In the lab, Cu2FeGeS4 (I-42m) shows a = 5.336, c = 10.522 Å (polycrystal) and a density of 4.25 g/cm³ (tetragonal, experimental density). DFT-PBE predicts that Cu2FeGeS4 [No. 121] (remark: not the ground state) has a length of lattice vector a of 5.332 Å, a c lattice constant of 10.57 Å, a theoretical density of 4.241 g/cm3, a mean nearest-neighbour (NN) spacing of 2.300 Å, a shortest Fe nearest-neighbour distance of 2.301 Å and a maximum distance from Fe to its first-shell neighbors of 2.301 Å.
DFT-PBEsol predicts that rocksalt SnS (remark: doubtful; without LO-TO splitting) has a highest Γ-point phonon frequency of 40 1/cm.
PW91 predicts that Ta2O5 [Pmmn] has an average electron effective mass of 0.41 m₀.
Experiment gives Cu (Fm-3m) a volume of 11.81 Å³/atom (diffraction). EAM (force field) gives Cu [Fm-3m] an average volume per atom of 11.8 A^3/atom.
DFT-PBE gives Mn3SnP [No. 166] a density of states N(E) averaged over approximately EF ± 0.4 eV of 0.582 states/eV per atom and a maximum local spin moment of 2.671 Bohr magnetons.
PET-MAD-S 1.6 (machine-learned potential) predicts that ordered Lu2In2Al0.5Ga0.5N5 [No. 6] has a K0 of 195 GPa.
HSE06@PBE predicts that ordered Si0.5Ge0.5NF [No. 65] (under an applied pressure of 3 GPa) has a calculated lowest direct band-gap energy E_dir of 3.081 eV.
MACE-MPA-0 (machine-learned potential) gives ordered PbHf0.5Ti0.5O3 [No. 99] (initial symmetry: Cm (No. 8)) an enthalpy of formation of -2.60 eV/atom.